Relaxed structures from a DFT study of Co on Sb's site in Sb2S3 (Pnma)

They can include metastable forms and reference structures, such as a clean host or a free molecule. Learned potentials proposed many of the starting structures, and made any amorphous part.

A periodic cell (36 S and 24 Sb atoms), relaxed in DD-RSH-CAM:
60
Lattice="0 0 -11.2231 0 -11.4668 0 -11.522 0 0" pbc="T T T"
Sb -9.567 -6.916 -10.459
Sb -5.734 -6.949 -10.5
Sb -1.882 -6.928 -10.477
S -5.783 -1.457 -10.152
S -1.951 -1.452 -10.156
S -9.63 -1.45 -10.153
S -9.615 -9.176 -9.509
S -5.762 -9.17 -9.479
S -1.923 -9.178 -9.503
Sb -7.709 -2.527 -8.897
Sb -3.864 -2.538 -8.898
Sb -0.024 -2.526 -8.901
S -7.702 -6.276 -8.753
S -11.511 -6.278 -8.745
S -3.825 -6.275 -8.75
S -7.698 -0.554 -7.358
S -3.853 -0.562 -7.357
S -0.018 -0.552 -7.361
Sb -11.511 -8.251 -7.181
Sb -7.672 -8.255 -7.203
Sb -3.825 -8.25 -7.217
S -9.608 -3.437 -6.601
S -5.765 -3.439 -6.599
S -1.926 -3.439 -6.595
S -5.755 -7.179 -5.962
S -9.594 -7.177 -5.937
S -1.905 -7.178 -5.94
Sb -9.615 -1.192 -5.626
Sb -5.774 -1.194 -5.622
Sb -1.934 -1.192 -5.62
Sb -7.676 -4.552 -4.859
Sb -3.832 -4.552 -4.861
Sb -11.513 -4.548 -4.859
S -7.717 -10.016 -4.568
S -3.869 -10.032 -4.564
S -0.023 -10.016 -4.549
S -7.689 -2.306 -3.883
S -3.851 -2.308 -3.886
S -0.007 -2.306 -3.878
Sb -9.627 -8.951 -3.287
Sb -5.783 -8.975 -3.297
Sb -1.952 -8.967 -3.283
S -9.596 -5.193 -3.123
S -5.761 -5.193 -3.126
S -1.917 -5.193 -3.126
S -5.78 -10.951 -1.762
S -1.951 -10.951 -1.756
S -9.606 -10.94 -1.757
Sb -9.592 -3.219 -1.586
Sb -5.751 -3.222 -1.584
Sb -1.907 -3.219 -1.588
S -7.675 -8.052 -0.998
S -3.861 -8.056 -1.001
S -0.021 -8.06 -1.017
S -11.51 -4.292 -0.328
S -7.671 -4.293 -0.327
S -3.828 -4.297 -0.33
Sb -7.714 -10.297 -0.022
Sb -3.856 -10.302 -0.026
Sb -0.017 -10.279 -0.003

A periodic cell (1 Co, 36 S and 23 Sb atoms, charge +2, net moment 2 μB), relaxed in HSE06 with forces of up to 0.10 eV/Å left:
60
Lattice="0 0 -11.2231 0 -11.4668 0 -11.522 0 0" pbc="T T T"
Sb -7.628 -10.248 -11.158
Sb -3.919 -10.256 -11.148
Co -11.511 -9.723 -11.111
Sb -9.709 -6.856 -10.64
Sb -1.826 -6.882 -10.613
Sb -5.76 -6.874 -10.364
S -9.617 -1.45 -10.155
S -1.952 -1.46 -10.158
S -5.787 -1.417 -10.171
S -5.772 -9.342 -9.612
S -9.777 -9.167 -9.644
S -1.721 -9.177 -9.613
Sb -7.714 -2.511 -8.915
Sb -3.849 -2.517 -8.916
Sb -0.018 -2.533 -8.927
S -11.513 -6.242 -8.752
S -7.596 -6.425 -8.683
S -3.917 -6.449 -8.687
Sb -11.515 -8.351 -7.462
S -3.854 -0.559 -7.352
S -0.01 -0.561 -7.377
S -7.69 -0.554 -7.35
Sb -3.889 -8.365 -7.092
Sb -7.618 -8.333 -7.101
S -9.599 -3.459 -6.605
S -1.922 -3.458 -6.61
S -5.762 -3.436 -6.566
S -1.951 -7.286 -5.967
S -9.538 -7.271 -5.941
S -5.742 -7.325 -5.793
Sb -9.616 -1.214 -5.664
Sb -1.933 -1.216 -5.661
Sb -5.774 -1.203 -5.608
S -0.026 -10.002 -4.76
Sb -11.511 -4.526 -4.838
Sb -7.667 -4.535 -4.848
Sb -3.835 -4.534 -4.849
S -7.779 -10.098 -4.317
S -3.772 -10.083 -4.347
S -7.68 -2.305 -3.868
S -3.844 -2.303 -3.869
S -0.004 -2.309 -3.86
Sb -9.709 -8.757 -3.623
Sb -1.853 -8.747 -3.617
Sb -5.782 -8.918 -3.122
S -9.593 -5.187 -3.109
S -5.751 -5.207 -3.117
S -1.914 -5.188 -3.111
S -10.556 -10.869 -1.62
S -5.754 -10.943 -1.648
S -1.036 -10.803 -1.621
Sb -9.566 -3.22 -1.565
Sb -5.745 -3.249 -1.574
Sb -1.92 -3.226 -1.564
S -7.779 -8.108 -1.054
S -3.737 -8.116 -1.031
S -11.521 -7.671 -0.999
S -7.648 -4.312 -0.295
S -3.835 -4.314 -0.294
S -11.498 -4.233 -0.279

A periodic cell (1 Co, 36 S and 23 Sb atoms, charge +1, net moment 3 μB), relaxed in HSE06 with forces of up to 0.13 eV/Å left:
60
Lattice="0 0 -11.2231 0 -11.4668 0 -11.522 0 0" pbc="T T T"
Sb -3.635 -10.217 -11.16
Sb -5.656 -6.965 -10.509
Sb -1.799 -6.839 -10.549
Sb -9.63 -7.471 -10.281
S -9.611 -1.465 -10.16
S -5.8 -1.443 -10.166
S -1.963 -1.384 -10.161
S -1.764 -9.175 -9.706
S -9.857 -9.69 -9.538
S -5.696 -9.149 -9.439
S -7.943 -6.417 -8.88
Sb -7.696 -2.55 -8.92
Sb -3.862 -2.484 -8.904
Sb -0.041 -2.492 -8.925
S -11.401 -6.404 -8.829
S -3.78 -6.255 -8.78
Sb -3.875 -8.264 -7.356
S -7.695 -0.577 -7.367
S -3.86 -0.517 -7.358
S -0.021 -0.54 -7.352
Sb -7.733 -8.409 -7.105
Sb -0.038 -8.357 -7.017
S -9.62 -3.439 -6.603
S -5.751 -3.434 -6.597
S -1.937 -3.431 -6.598
S -5.835 -7.186 -6.117
S -1.904 -7.14 -5.993
S -9.619 -7.218 -5.914
Sb -9.616 -1.203 -5.643
Sb -5.784 -1.199 -5.635
Sb -1.939 -1.196 -5.634
Sb -7.68 -4.531 -4.839
Sb -3.823 -4.523 -4.844
Sb -0.01 -4.52 -4.837
S -7.71 -9.984 -4.613
S -0.041 -9.987 -4.558
S -3.808 -9.94 -4.465
S -7.686 -2.287 -3.888
S -3.858 -2.287 -3.886
S -0.016 -2.276 -3.874
Sb -9.605 -8.947 -3.307
Sb -5.768 -8.935 -3.259
Sb -1.914 -8.879 -3.249
S -5.759 -5.182 -3.12
S -9.601 -5.149 -3.123
S -1.922 -5.142 -3.096
S -5.845 -10.901 -1.802
S -9.731 -10.865 -1.677
S -1.69 -10.727 -1.599
Sb -9.587 -3.178 -1.577
Sb -5.763 -3.218 -1.565
Sb -1.926 -3.144 -1.582
S -3.877 -8.004 -1.016
S -11.228 -7.628 -0.891
S -7.801 -8.045 -0.831
S -7.682 -4.292 -0.329
S -3.824 -4.258 -0.313
S -0.011 -4.177 -0.304
Co -11.447 -9.934 -0.158
Sb -7.737 -10.45 -0.121
